Simulation summary

Crystal & Space group & System & Method & Remark & Maximum zone-center phonon frequency (no LO-TO splitting) [cm-1] & lab value \\
\hline
Tl3AsS3 & #160 & under biaxial strain of +1% in the (11-20) plane & PBEsol & without LO-TO splitting & 343 & unstrained Tl3AsS3 (R3m): highest zone-centre phonon = 357 cm⁻¹ (powder, 77 K, infrared absorption) \\
La2F3Br3 & P-6 & - & PBEsol & without LO-TO splitting & 343 & - \\
ordered InGa0.5Al0.5S3 & #146 & - & SevenNet-l3i5+D3(BJ) (machine-learned potential) & without LO-TO splitting & 354 & - \\
wurtzite GaP & - & +1% uniaxial strain parallel to [11-20] & SevenNet-0+D3(BJ) (machine-learned potential) & without LO-TO splitting & 328 & unstrained GaP (zinc blende, F-43m): highest zone-centre phonon = 367 cm⁻¹ (Raman spectroscopy) \\
Sn2SiGeO8 & Immm & - & rigid-ion Morse (force field) & without LO-TO splitting & 940 & - \\
cubic CsPbF3 & Pm-3m & -1% biaxial strain in the (001) plane & LDA & without LO-TO splitting & 276 & - \\
HfSe2 & - & isolated sheet, uniaxial ΔL/L0 = +0.8% along the in-plane direction orthogonal to a shortest lattice vector & MACE-MPA-0 (machine-learned potential) & without LO-TO splitting & 206 & - \\
ordered HfSn0.5Ge0.5O4 & #71 & +2.4% uniaxial strain parallel to [100] & PBEsol & without LO-TO splitting & 779 & - \\
γ-CuBr & F-43m & -1% uniaxial strain along [111] & PET-OMAD-S (machine-learned potential) & without LO-TO splitting & 145 & unstrained CuBr (F-43m): highest zone-centre phonon = 138 cm⁻¹ (single crystal, 80 K, Raman) \\
TaNbRu2 & P4mm & - & PBEsol & without LO-TO splitting & 219 & - \\
CaZnNI & #160 & - & SevenNet-0 (machine-learned potential) & without LO-TO splitting & 327 & - \\
MnCo2 & #164 & pressurized to 7.5 GPa & LDA & without LO-TO splitting & 338 & - \\
WTe2 & - & isolated sheet & PBEsol & without LO-TO splitting & 247 & - \\
diamond cubic Sn & - & - & r2SCAN & without LO-TO splitting & 190 & Sn (diamond cubic (alpha-Sn), Fd-3m): highest zone-centre phonon = 198 cm⁻¹ (film, 300 K, Raman spectroscopy) \\
GePb6C & #6 & - & LDA & without LO-TO splitting & 665 & - \\
InTe & #187 & - & PET-MAD-S 1.6+D3(BJ) (machine-learned potential) & without LO-TO splitting & 208 & - \\
InScO3 & #194 & - & PBE & without LO-TO splitting & 615 & - \\
Sn4S5Se3 & R3m & - & MACE-MPA-0 (machine-learned potential) & without LO-TO splitting & 298 & - \\
RuCu2Al & #123 & - & MACE-MPA-0 (machine-learned potential) & without LO-TO splitting & 259 & - \\
Sr2HfPbO6 & #225 & - & PBE & without LO-TO splitting & 767 & - \\
GeS & - & sheet, +1% biaxial strain in its plane & CHGNet 0.3.0 (machine-learned potential) & without LO-TO splitting & 221 & - \\
WS2 & - & isolated sheet, +1.5% uniaxial strain along the shortest lattice vector & GFN1-xTB (tight binding) & without LO-TO splitting & 446 & - \\
PtSe2 & - & isolated sheet, in the unit cell of HfSe2 & PET-OMAD-S (machine-learned potential) & without LO-TO splitting & 237 & - \\
AgAl3 & P4/mmm & - & EAM (force field) & without LO-TO splitting & 280 & - \\